Simulation summary

| crystal | space group | case | theory | remark | result | experiment |
|---|---|---|---|---|---|---|
| nickel monosilicide | Pmmn | Au-on-Si substitution, 1 of 16 replaced | optB88-vdW | doubtful: it includes the strain energy of another functional's geometry | substitution energy 0.84 eV | - |
| gallium(110) | Cmcm | d_slab = 13.1 Å | DFT (PBEsol) | - | surface formation energy 0.55 J m⁻² | Ga (Cmce): mean surface energy 0.77 J/m² (293 K) |
| GeSb₃Se₆ | P1 | Bi-on-Sb substitution (site 2 of 3), 1 of 9 replaced | MACE-MPA-0 (machine-learned potential) | doubtful: it includes the strain energy of another functional's geometry | substitution energy 0.05 eV | - |
| MnNi₅(10-10) | P-62m | d_slab = 7.4 Å | PET-OMat-S (machine-learned potential) | - | surface formation energy 2.47 J m⁻² | - |
| PtZn3 | Pm-3m | Mn substituting for Pt, 1 in 8 | DFT (r2SCAN) | - | unit cell dimension a 3.821 Å; mean distance between the dopant and its 12 nearest neighbours 2.702 Å; ΔV_atom/V_atom -0.005 % | - |
| BaSrPt₈B₂ | P6/mmm | neutral Pt on the B site, supercell of 36 atoms | DFT (r2SCAN) | - | electronic DOS in a window of about ±0.4 eV centered on the Fermi energy 0.500 states/eV per atom | - |
| ScBiSe | P4/nmm | neutral O interstitial, 24-atom cell | DFT (PBEsol) | - | electronic DOS in a window of about ±0.4 eV centered on the Fermi energy 0.369 states/eV per atom | - |
| antimony(III) telluride | C2/m | - | rev-vdW-DF2 | - | mean atomic volume 32.7 Å³ per atom | Sb2Te3 (R-3m): volume 31.97 Å³/atom (302 K, diffraction) |
| Ca₂Ni₄ZnP₃ | P-4m2 | - | DFT (r2SCAN) | - | electronic DOS in a window of about ±0.4 eV centered on the Fermi energy 0.508 states/eV per atom | - |
| ordered ZrIn₀.₅Al₀.₅(100) | I-4m2 | d_slab = 6.2 Å | BLYP | - | electronic DOS in a window of about ±0.2 eV centered on the Fermi energy 0.988 states/eV per atom | - |
| Cd₂Si₂SbPAs₂ | C2 | - | vdW-DF-C09 | - | effective mass of electrons 0.06 m_e | - |
| CsRbRuCl₄Br₂ | I-4m2 | - | PBEsol+SOC | - | electronic DOS in a window of about ±0.4 eV centered on the Fermi energy 0.451 states/eV per atom; maximum local spin moment 1.363 μ_B; largest single-atom μ_orb (magnitude) 0.225 μ_B; E_mix (ref. Rb₂RuCl₄Br₂ and Cs₂RuCl₄Br₂, both I4/mmm) 1.996 meV atom⁻¹ | - |
| Hf₂TaNbGe₂ | Immm | Sc-on-Hf substitution, 1 of 10 replaced | hybrid DFT (HSE06) | doubtful: it includes the strain energy of another functional's geometry | substitution energy 0.13 eV | - |
| Be₃ZnS₂Se₂ | Cmm2 | Br-on-S substitution, 1 of 8 replaced | hybrid DFT (HSE06) | - | calculated largest spacing between adjacent energy levels near the Fermi level 3.315 eV; calculated highest occupied to lowest unoccupied eigenvalue gap 0.000 eV | - |
| WMo₂Se₂Te₄ | P-6m2 | Sb-on-W substitution, 1 of 4 replaced | optB88-vdW | doubtful | net μ_spin per cell 0.002 μ_B; maximum local spin moment 0.001 μ_B | - |
| In4Se3S | - | neutral In vacancy (site 8 of 8) in a sheet, 32-atom cell | DFT (r2SCAN) | doubtful: the cells may differ in a second way, such as a distortion that only some of them made, so their differences needn't come from the stated change | calculated largest spacing between adjacent energy levels near the Fermi level 1.484 eV | - |